Y2Pb5Sn (P4/mmm) by DFT-r2SCAN -> calculated bandgap 0.0 eV
orthorhombic lanthanum metaphosphate (C2221) by DFT-r2SCAN -> calculated bandgap 5.5 eV
cubic ScTl2NaCl6 (Fm-3m) by DFT-HSE06 -> calculated bandgap 5.3 eV
tetragonal HgMgBaP (P4/nmm) by r²SCAN+rVV10 -> calculated bandgap 0.0 eV
NbTeCl3 (C2) by DFT-HSE06 -> calculated bandgap 1.8 eV
β-lutetium pyrosilicate by DFT-HSE06 -> calculated bandgap 6.5 eV [measured: optical gap = 7.15 eV (10 K, exciton peak in synchrotron VUV luminescence excitation)]
rhombohedral NaF3 (R-3m) by DFT-HSE06 -> calculated bandgap 4.2 eV
demicheleite-(Br) (bismuth sulfobromide) by DD-RSH-CAM with spin-orbit coupling -> calculated bandgap 2.3 eV [measured: optical gap = 1.96 eV (optical absorption)]
2H-silicon carbide (P63mc) by GW (G0W0 from r²SCAN) -> calculated bandgap 3.5 eV [measured: band gap = 3.2 eV (2H)]
CsAu3Te2 (P-3m1) by DFT-HSE06 -> calculated bandgap 2.8 eV
tetragonal lithium magnesium nitride (P4/nmm) by rev-vdW-DF2 -> calculated bandgap 1.2 eV [measured: LiMgN (alloy, Fm-3m): band gap = 3.2 eV (photoacoustic spectroscopy)]
rhombohedral ZnLi2TeSe (R3m) by DD-r²SCANH with spin-orbit coupling -> calculated bandgap 3.1 eV
TaSeS (Cm) by DFT-r2SCAN -> calculated bandgap 0.0 eV [measured: TaSeS (phase not stated): band gap = 0 eV (a metal, no gap)]
tetragonal MoMgBa2N4 (I-4) by DFT-HSE06 -> calculated bandgap 2.9 eV
K2PdF4 (C2/m) by DFT-r2SCAN -> calculated bandgap 2.5 eV
monoclinic ZnMgSbN3 (P21) by r²SCAN+rVV10 -> calculated bandgap 1.3 eV
trigonal WAl2O6 (P-31m) by DD-RSH-CAM with spin-orbit coupling -> calculated bandgap 4.6 eV
tetragonal InCd2Ca (P4/mmm) by DFT-PBEsol -> calculated bandgap 0.0 eV
trigonal PbAlBaH (P3m1) by DFT-HSE06 -> calculated bandgap 0.8 eV
ThOTe (P4/nmm) by DFT-HSE06 -> calculated bandgap 0.9 eV [measured: optical gap = 1.45 eV (at an unstated temperature, by optical absorption, on a single crystal)]
YO(IO3) (Pca21) by DFT-HSE06 -> calculated bandgap 4.0 eV
Y3CdN (Pm-3m) by r²SCAN+rVV10 -> calculated bandgap 0.0 eV
hexagonal germanium telluride (P63mc) by optB86b-vdW -> calculated bandgap 0.3 eV [measured: GeTe (distorted rock salt, R3m): band gap = 0.6 eV]
orthorhombic KH3TeO4 (Pna21) by r²SCAN+rVV10 -> calculated bandgap 3.6 eV
tetragonal Al3CuAs2Se2 (P-4m2) by DFT-HSE06 -> calculated bandgap 2.0 eV
trigonal Cu2CaS2 (P-3m1) by DFT-r2SCAN -> calculated bandgap 1.6 eV
cubic thallium fluoride (Fm-3m) by DFT-HSE06 -> calculated bandgap 2.9 eV
Tl3SCl (C2/m) by DFT-HSE06 -> calculated bandgap 0.7 eV
CsZnAs (Cmcm) by r²SCAN+rVV10 -> calculated bandgap 0.8 eV
rhombohedral SnSeS (R-3m) by rev-vdW-DF2 -> calculated bandgap 0.1 eV [measured: SnSeS (alloy, P-3m1): band gap = 1.59 eV (nanostructure, diffuse reflectance)]
orthorhombic PtNa2Te2 (Immm) by DFT-HSE06 -> calculated bandgap 0.9 eV
rhombohedral BeZnTe2 (R3m) by DFT-HSE06 -> calculated bandgap 2.6 eV